Formula & Space group & System & Method & Remark & Result & measured \\
\hline
Th3ON2Te2 & P-4m2 & - & r2SCAN+rVV10 & - & calculated bandgap 0.98 eV & - \\
chalcopyrite zinc germanium phosphide & - & - & the Wannier-Mott model (on r2SCAN's masses and permittivity) & by the Wannier-Mott model & calculated binding energy of the exciton associated with the optical gap 0.02 eV & - \\
tetragonal Ir$_{5}$Cd$_{2}$SiB$_{2}$ & P4/mbm & - & r2SCAN meta-GGA & - & volume per atom 13.2 A^3/atom & - \\
monoclinic CdVO$_{3}$ & P2$_{1}$/c & - & r2SCAN+U & - & net magnetic moment μ 0.20 μB per atom & CdVO3 (Pnma): net moment 0.2 μB/atom (roughly, at 2 K, by SQUID magnetometry, on a polycrystal) \\
tetragonal TmVO$_{4}$ (thulium vanadate) & I4$_{1}$/amd & - & r2SCAN meta-GGA & - & density ρ 6.14 g/cm³; energy above the lowest-energy combination of other phases -149 meV per atom & - \\
monoclinic Na$_{3}$NbO$_{4}$ (sodium orthoniobate) & P2/c & - & r2SCAN meta-GGA & - & shear modulus G 50 GPa; modulus of elasticity in tension 124 GPa & - \\
tetragonal K$_{2}$HgSiO$_{4}$ & I$\bar{4}$ & (100) slab & r2SCAN meta-GGA & - & surface energy 0.40 J m-2 & - \\
orthorhombic Pr$_{2}$PdSnO$_{7}$ & Imma & - & r2SCAN meta-GGA & - & density ρ 6.99 g/cm³; energy above the lowest-energy combination of other phases 8 meV per atom & - \\
monoclinic PdH$_{2}$S$_{4}$ & C2/m & - & r2SCAN+rVV10 & - & density ρ 3.32 g/cm³; cohesive energy 3.19 eV per atom & - \\
tetragonal TaPd$_{2}$Pt & I4/mmm & V$_{\mathrm{Pd}}^{0}$ & r2SCAN with the RPA's correction & - & formation energy of a neutral Pd vacancy including the random phase approximation correction 2.50 eV & - \\
triclinic Ba$_{7}$Bi$_{2}$V$_{6}$O$_{25}$ & P1 & - & r2SCAN meta-GGA & - & density ρ 5.63 g/cm³; energy above the lowest-energy combination of other phases 52 meV per atom; cohesive energy 5.76 eV per atom & - \\
orthorhombic TlBO$_{3}$ & Pnma & - & HSE06 hybrid DFT & - & calculated direct gap E$_{g}$^dir 1.33 eV; calculated band gap with SOC 1.35 eV & - \\
triclinic KMo$_{2}$O$_{5}$ & P$\bar{1}$ & (001) slab & r2SCAN meta-GGA & - & surface energy 0.20 J m-2 & - \\
Hf2Ni3PdAl2 & Pn-3m & - & r2SCAN meta-GGA & - & volume per atom 14.5 A^3/atom & - \\
MgNb2CO2 & P-3m1 & - & r2SCAN meta-GGA & - & ΔE$_{f}$ -1.84 eV per atom & - \\
Cu16B16PoSe16S15 & P1 & - & r2SCANh & - & volume per atom 15.7 A^3/atom & - \\
Cd4Te3S & Pmm2 & - & r2SCAN+rVV10 & - & shear modulus G 14 GPa; modulus of elasticity in tension 38 GPa & - \\
Mg5W2N7 & P-1 & - & r2SCAN meta-GGA & - & calculated bandgap 0.00 eV & - \\
Ni3CoTe8 & R-3 & - & r2SCAN meta-GGA & - & shear modulus G 43 GPa; modulus of elasticity in tension 97 GPa & - \\
orthorhombic NiPt$_{6}$Al$_{2}$ & Fmmm & (021) slab & r2SCAN meta-GGA & - & vacuum work function 5.00 eV & - \\
rhombohedral K$_{2}$H(CN) & R3m & - & r2SCAN+rVV10 & - & energy gain upon hole self-trapping 1.14 eV; separation between the STH level and the top of the valence band 4.02 eV & - \\
cubic Mg$_{5}$Si$_{3}$As$_{6}$Te$_{2}$ & I$\bar{4}$3m & - & HSE06 hybrid DFT & - & ΔE$_{f}$ -0.49 eV per atom & - \\
trigonal Ti$_{3}$Pt$_{2}$C$_{2}$ & P$\bar{3}$m1 & - & r2SCAN meta-GGA & - & density ρ 10.47 g/cm³; energy above the lowest-energy combination of other phases 149 meV per atom; cohesive energy 6.64 eV per atom; Fermi-level density of states 0.39 per eV per atom & - \\
Sc4Ta2C5 & P1 & - & r2SCAN meta-GGA & - & volume per atom 13.3 A^3/atom & - \\